First-principles data

## ordered CuAlSe1.5S0.5 (space group C2)
r2SCAN meta-GGA results
highest mode slope: 8.3 cm-1/GPa
highest mode Gruneisen parameter: 1.53
least Gruneisen parameter of modes from 50 cm-1: -0.9
bulk modulus: 76 GPa

## vanadium aluminium carbide MAX phase
r2SCAN meta-GGA results
highest mode slope: 3.7 cm-1/GPa
highest mode Gruneisen parameter: 0.98
least Gruneisen parameter of modes from 50 cm-1: 0.98
bulk modulus: 187 GPa
experimental value: bulk modulus 201 GPa (powder, synchrotron X-ray diffraction in diamond-anvil cell)

## AlTiO3 (space group P1)
r²SCAN+U results
highest mode slope: 4.4 cm-1/GPa
highest mode Gruneisen parameter: 1.36
least Gruneisen parameter of modes from 50 cm-1: 1.07
bulk modulus: 226 GPa

## ordered Mg0.5Hg0.5S (space group P3m1)
r2SCAN meta-GGA results
highest mode slope: 10.6 cm-1/GPa
highest mode Gruneisen parameter: 1.90
least Gruneisen parameter of modes from 50 cm-1: 1.02
bulk modulus: 59 GPa

## manganese tetrafluoroborate (Mn(BF4)2) (space group Pnma)
r²SCAN+U results
highest mode slope: 0.6 cm-1/GPa
highest mode Gruneisen parameter: 0.02
bulk modulus: 40 GPa

## MgTiIn2 (space group P4/mmm)
r2SCAN meta-GGA results
highest mode slope: 5.9 cm-1/GPa
highest mode Gruneisen parameter: 1.70
least Gruneisen parameter of modes from 50 cm-1: 1.6
bulk modulus: 73 GPa

## TiW (space group Fd-3m)
r2SCAN meta-GGA results
highest mode slope: 1.0 cm-1/GPa
highest mode Gruneisen parameter: 0.68
least Gruneisen parameter of modes from 50 cm-1: 0.68
bulk modulus: 181 GPa

## SrB2S4 (space group R-3)
r2SCAN meta-GGA results
highest mode slope: 6.8 cm-1/GPa
highest mode Gruneisen parameter: 0.17
least Gruneisen parameter of modes from 50 cm-1: -0.25
bulk modulus: 24 GPa

## hexagonal GST-124 (space group R-3m)
r²SCAN+rVV10 results
highest mode slope: 2.6 cm-1/GPa
highest mode Gruneisen parameter: 0.49
least Gruneisen parameter of modes from 50 cm-1: -0.1
bulk modulus: 32 GPa

## ScSbTe3 (space group Pnma)
r²SCAN+rVV10 results
highest mode slope: 5.2 cm-1/GPa
highest mode Gruneisen parameter: 0.55
least Gruneisen parameter of modes from 50 cm-1: -1.2
bulk modulus: 27 GPa

## NiAs-type nickel monoselenide
r2SCAN meta-GGA results
highest mode slope: 4.0 cm-1/GPa
highest mode Gruneisen parameter: 1.81
least Gruneisen parameter of modes from 50 cm-1: 1.37
bulk modulus: 95 GPa

## Sr3MoO6 (space group P2_1/c)
r2SCAN meta-GGA results
highest mode slope: 5.5 cm-1/GPa
highest mode Gruneisen parameter: 0.84
least Gruneisen parameter of modes from 50 cm-1: 0.3
bulk modulus: 116 GPa

## Ba2ZnSb2 (space group Ibam)
r²SCAN+rVV10 results
highest mode slope: 6.2 cm-1/GPa
highest mode Gruneisen parameter: 1.34
least Gruneisen parameter of modes from 50 cm-1: 0.1
bulk modulus: 37 GPa

## BaCo2Ge2 (space group I4/mmm)
r2SCAN meta-GGA results
highest mode slope: 5.3 cm-1/GPa
highest mode Gruneisen parameter: 1.10
least Gruneisen parameter of modes from 50 cm-1: 0.84
bulk modulus: 57 GPa

## Tm3PbC (space group Pm-3m)
r2SCAN meta-GGA results
highest mode slope: 7.8 cm-1/GPa
highest mode Gruneisen parameter: 1.68
least Gruneisen parameter of modes from 50 cm-1: 1.0
bulk modulus: 91 GPa

## Zr6CoAs2 (space group P-62m)
r2SCAN meta-GGA results
highest mode slope: 2.5 cm-1/GPa
highest mode Gruneisen parameter: 1.45
least Gruneisen parameter of modes from 50 cm-1: 0.6
bulk modulus: 131 GPa